Simulation summary

FeCd15Al4 intermetallic (R3)
functional: PBE
lattice constant a: 10.98 angstrom
unit-cell edge length c: 12.21 angstrom

barium zirconium titanium oxide Ba2ZrTiO6 (P4/mmm)
functional: PBE
lattice constant a: 5.823 angstrom
unit-cell edge length c: 4.155 angstrom
mass density: 6.009 g/cm3
mean nearest-neighbour distance: 2.203 angstrom
shortest Ba nearest-neighbour distance: 2.911 angstrom
largest Ba–ligand distance in the first coordination shell: 2.925 angstrom

Co2InBi intermetallic (P2_1), under 4 GPa pressure
functional: PBE
lattice constant a: 5.076 angstrom
b lattice parameter: 5.065 angstrom
unit-cell edge length c: 5.123 angstrom
mass density: 11.15 g/cm3
mean nearest-neighbour distance: 2.602 angstrom
Bi-site bond length averaged over the 13 nearest neighbours: 2.935 angstrom

vanadium nickel tin silicide V4Ni4SnSi3 (P-43m), -0.8% uniaxial strain parallel to [111]
functional: PBE
lattice constant a: 5.581 angstrom
mass density: 6.129 g/cm3
mean nearest-neighbour distance: 2.365 angstrom
shortest V nearest-neighbour distance: 2.272 angstrom
largest V–ligand distance in the first coordination shell: 2.473 angstrom
⟨ε⊥⟩: 0.234 %

manganese rhenium oxide Mn2Re2O7 (I4_1/amd)
functional: PBE+U
lattice constant a: 7.207 angstrom
unit-cell edge length c: 10.25 angstrom

InTe (Fm-3m), at 4.5 GPa
functional: PBE
lattice constant a: 6.101 angstrom
mass density: 7.091 g/cm3
mean nearest-neighbour distance: 3.050 angstrom
shortest Te nearest-neighbour distance: 3.050 angstrom
largest Te–ligand distance in the first coordination shell: 3.050 angstrom
change in cell volume: -8.612 %
measured: InTe (Fm-3m) at ambient pressure: a = 6.177 Å (298 K); InTe (I4/mcm) at ambient pressure: density = 6.29 g/cm³ (298 K)

ScGaBiAlO6 (R3)
functional: PBE
lattice constant a: 5.350 angstrom
unit-cell edge length c: 13.62 angstrom
mass density: 6.591 g/cm3
mean nearest-neighbour distance: 1.997 angstrom

calcium gallium nitride CaGaN (P4/nmm), +1.6% isotropic strain within the (001) plane
functional: PBEsol
lattice constant a: 3.595 angstrom
unit-cell edge length c: 7.424 angstrom
mass density: 4.285 g/cm3
mean nearest-neighbour distance: 2.018 angstrom
shortest N nearest-neighbour distance: 1.842 angstrom
largest N–ligand distance in the first coordination shell: 1.842 angstrom
measured: unstrained CaGaN (Z phase, filled θ-CuTi type, P4/nmm): a = 3.57, c = 7.558 Å; unstrained CaGaN (phase not stated): density = 4.268 g/cm³ (tetragonal, X-ray density)

Al4TeSe2S (P3m1)
functional: PBE+D3(BJ)
lattice constant a: 3.771 angstrom
unit-cell edge length c: 16.28 angstrom
mass density: 3.523 g/cm3
mean nearest-neighbour distance: 2.473 angstrom
shortest Se nearest-neighbour distance: 2.464 angstrom
largest Se–ligand distance in the first coordination shell: 2.466 angstrom

HfTa2C2Si (P-3m1), under 10 GPa pressure
functional: r2SCAN
lattice constant a: 3.119 angstrom
unit-cell edge length c: 9.213 angstrom
mass density: 12.68 g/cm3
mean nearest-neighbour distance: 2.265 angstrom
shortest Ta nearest-neighbour distance: 2.148 angstrom
largest Ta–ligand distance in the first coordination shell: 2.148 angstrom

1T-HfSe2
functional: PBE+D3(BJ)
lattice constant a: 3.715 angstrom
unit-cell edge length c: 6.078 angstrom
mass density: 7.689 g/cm3
mean nearest-neighbour distance: 2.666 angstrom
minimum distance from Hf to any other atom: 2.666 angstrom
measured: a = 3.742, c = 6.16 Å, density = 7.46 g/cm³

PtV2O6 (Cmmm)
functional: PBE+U
lattice constant a: 5.852 angstrom
b lattice parameter: 13.57 angstrom
unit-cell edge length c: 5.533 angstrom